* B13C2 (R-3m), nitrogen replacing boron (N_B) (next to 6 B), x_N = 7.69%: DFT (r2SCAN) lattice parameter a 5.572 Å, mean dopant–neighbour distance over the 6 closest atoms 1.807 Å
* C54-titanium disilicide, arsenic replacing silicon (As_Si), 1 of 24 replaced: DFT (r2SCAN) lattice parameter a 4.785 Å, lattice constant b 8.240 Å, length of lattice vector c 8.537 Å, mean dopant–neighbour distance over the 10 closest atoms 2.697 Å, volume change per atom 0.489 %
* cubic titanium disulphide: DFT (r2SCAN) lattice parameter a 9.809 Å, ρ_calc 3.152 g/cm^3, mean NN distance 2.428 Å, mean interatomic distance between titanium and its 6 nearest neighbouring atoms 2.428 Å; vs observed: TiS2 (hexagonal, P-3m1): density 3.22 g/cm³
* In2Al3As3Sb2 (Imm2), tellurium replacing antimony (Te_Sb) (next to 4 Al), 1 of 10 replaced: DFT (r2SCAN) lattice parameter a 4.257 Å, lattice constant b 4.289 Å, length of lattice vector c 30.25 Å, mean dopant–neighbour distance over the 4 closest atoms 2.740 Å, volume change per atom 0.495 %
* Co6HfZr2Si6 (I4/mmm), Bi substituting for Si (site 1 of 3), 8.33% Bi: DFT (r2SCAN) lattice parameter a 3.741 Å, length of lattice vector c 29.40 Å, mean dopant–neighbour distance over the 5 closest atoms 2.491 Å, volume change per atom 3.797 %
* La3Ir3Ga2 (P21/m): DFT (r2SCAN) lattice parameter a 4.152 Å, lattice constant b 14.31 Å, length of lattice vector c 6.344 Å
* Ag8Al (I4/mmm): DFT (r2SCAN) lattice parameter a 8.637 Å, length of lattice vector c 4.105 Å, ρ_calc 9.652 g/cm^3, mean NN distance 2.844 Å, mean interatomic distance between silver and its 12 nearest neighbouring atoms 2.890 Å
* SbAsS3 (Pnma), selenium replacing sulfur (Se_S) (2-fold site), 1 of 24 replaced: r2SCAN+D3(BJ) lattice parameter a 11.34 Å, lattice constant b 3.738 Å, length of lattice vector c 11.33 Å, mean dopant–neighbour distance over the 2 closest atoms 2.636 Å, volume change per atom 1.940 %
* Ca3Ag2Zn (P4/mmm): DFT (r2SCAN) lattice parameter a 3.667 Å, length of lattice vector c 11.10 Å, ρ_calc 4.466 g/cm^3, mean NN distance 3.177 Å, minimum interatomic distance 3.164 Å
* Fe2PdB2 (P4/mbm): DFT (r2SCAN) lattice parameter a 5.642 Å, length of lattice vector c 3.055 Å, ρ_calc 8.187 g/cm^3, mean NN distance 2.055 Å, mean interatomic distance between palladium and its 4 nearest neighbouring atoms 2.279 Å
* MgSc2Au4Al (R-3m), lithium replacing magnesium (Li_Mg), 1 of 4 replaced: DFT (r2SCAN) lattice parameter a 4.657 Å, length of lattice vector c 22.81 Å, mean dopant–neighbour distance over the 8 closest atoms 2.857 Å, volume change per atom -0.627 %
* Mg3SeTe2 (Cc), Ag substituting for Mg (site 1 of 3), 1 in 18: hybrid DFT (HSE06) lattice parameter a 7.658 Å, lattice constant b 13.36 Å, length of lattice vector c 7.718 Å, mean dopant–neighbour distance over the 4 closest atoms 2.739 Å, volume change per atom 0.060 %
* La3Y12Sc (P4/mmm): DFT-PBEsol lattice parameter a 4.994 Å, length of lattice vector c 19.98 Å
* chalcopyrite-type CuPN2: DFT (r2SCAN) lattice parameter a 4.460 Å, length of lattice vector c 7.671 Å; vs observed: a = 4.503, c = 7.616 Å (powder X-ray diffraction)
* stannite Cu2CdGeSe4 (I-42m), P substituting for Se, 1 in 16: DFT (r2SCAN) lattice parameter a 5.740 Å, length of lattice vector c 11.11 Å, mean dopant–neighbour distance over the 4 closest atoms 2.312 Å, volume change per atom -0.896 %
* BiSAt (P21/m), tellurium replacing astatine (Te_At), 1 of 8 replaced: r2SCAN+D3(BJ) lattice parameter a 7.009 Å, lattice constant b 4.176 Å, length of lattice vector c 7.329 Å, mean dopant–neighbour distance over the 3 closest atoms 3.127 Å, volume change per atom -2.497 %
* HfNi11P (C2/m): DFT (r2SCAN) lattice parameter a 4.560 Å, lattice constant b 11.34 Å, length of lattice vector c 5.979 Å
* Mg3NiO4 (Pm-3m), bismuth replacing nickel (Bi_Ni), 1 of 8 replaced: DFT (r2SCAN) lattice parameter a 4.242 Å, mean dopant–neighbour distance over the 6 closest atoms 2.257 Å, volume change per atom 3.924 %
* CaGe2P2 (R-3m): r2SCAN+rVV10 lattice parameter a 3.810 Å, length of lattice vector c 24.35 Å
* Sc2ZrS3 (P63/mmc), molybdenum replacing zirconium (Mo_Zr), 1 of 6 replaced: DFT (r2SCAN) lattice parameter a 3.656 Å, length of lattice vector c 18.74 Å, mean dopant–neighbour distance over the 6 closest atoms 2.523 Å, volume change per atom 1.295 %
* Ga2Al2NP3 (P3m1), C substituting for P (next to 1 Al and 3 Ga), 8.33% C: DFT (r2SCAN) lattice parameter a 3.619 Å, length of lattice vector c 12.08 Å, mean dopant–neighbour distance over the 4 closest atoms 1.987 Å, volume change per atom -3.634 %
* Bi2OS2 (C2/m): DFT (r2SCAN) lattice parameter a 11.18 Å, lattice constant b 4.154 Å, length of lattice vector c 10.63 Å, ρ_calc 6.828 g/cm^3, mean NN distance 2.402 Å, β angle of the conventional unit cell 101.0 deg
* Ba2ZrSnO6 (I4/mmm): DFT (r2SCAN) lattice parameter a 5.892 Å, length of lattice vector c 8.331 Å
* copper aluminium ditelluride (CuAlTe2) (I-42d), sodium replacing aluminum (Na_Al), 1 of 8 replaced: DFT (r2SCAN) lattice parameter a 6.034 Å, length of lattice vector c 12.24 Å, mean dopant–neighbour distance over the 4 closest atoms 2.897 Å, volume change per atom 1.664 %